At the LDA level, Sc2MnS4Cl2 [I4/mmm] (+1.5% shear strain between [110] and [001]) shows an electronic DOS in a window of about ±0.2 eV centered on the Fermi energy of 0.512 states/eV per atom, a largest atomic spin magnetic moment of 3.641 Bohr magnetons, an energy relative to the unstrained structure of -6.436 meV/atom and a shearing stress (τ) of -0.155 GPa.
According to PBEsol, TaSiC2 [P3m1] (in the VSiC2 lattice) has an electronic DOS in a window of about ±0.2 eV centered on the Fermi energy of 0.269 states/eV per atom.
According to PBEsol, CoNiGeS4 [Cm] has an electronic DOS in a window of about ±0.2 eV centered on the Fermi energy of 0.482 states/eV per atom.
At the LDA level, a two-dimensional (2D) nanosheet of WReS4 (+2% in-plane uniaxial strain perpendicular to the shortest lattice vector, other dimensions fixed) shows an electronic DOS in a window of about ±0.2 eV centered on the Fermi energy of 0.450 states/eV per atom, an energy relative to the unstrained structure of 2.889 meV/atom and a uniaxial stress (tension positive) of 1.997 N/m.
At the PBE level, La2Ni2In [P4/mbm] (applied [100]–[001] shear of +2.25%) shows an electronic DOS in a window of about ±0.2 eV centered on the Fermi energy of 0.745 states/eV per atom, an energy relative to the unstrained structure of 1.209 meV/atom and a shearing stress (τ) of 0.789 GPa.
At the PBEsol level, Au2In3 [C2/m] (P = 0.5 GPa) shows an electronic DOS in a window of about ±0.2 eV centered on the Fermi energy of 0.365 states/eV per atom.
When Ni (Fm-3m) is measured, the ordered moment is 0.6 μB (for Ni, reduced to saturation at 0 K). At the r2SCAN level, nickel [Fm-3m] shows an electronic DOS in a window of about ±0.2 eV centered on the Fermi energy of 1.287 states/eV per atom, an average Fermi velocity of 3.423 10⁵ m/s, a spin polarization around the Fermi energy of -77.59 % and a largest atomic spin magnetic moment of 0.721 Bohr magnetons.
According to PBE+D3, NaCl-type lanthanum phosphide (in the LaSe lattice) (remark: doubtful) has an electronic DOS in a window of about ±0.2 eV centered on the Fermi energy of 0.103 states/eV per atom.
At the LAK level, ω-hafnium shows an electronic DOS in a window of about ±0.2 eV centered on the Fermi energy of 0.642 states/eV per atom and an average Fermi velocity of 2.971 10⁵ m/s.
At the LDA level, La3Si2 [P4/mbm] shows an electronic DOS in a window of about ±0.2 eV centered on the Fermi energy of 1.131 states/eV per atom.
According to rSCAN, MgSn5As4 [P-42m] (remark: doubtful) has an electronic DOS in a window of about ±0.2 eV centered on the Fermi energy of 0.230 states/eV per atom.
According to PBEsol, In3AsSb2 [I4/mmm] (remark: doubtful: the k-mesh, or the interpolation on it, may be too coarse) has an electronic DOS in a window of about ±0.2 eV centered on the Fermi energy of 0.594 states/eV per atom.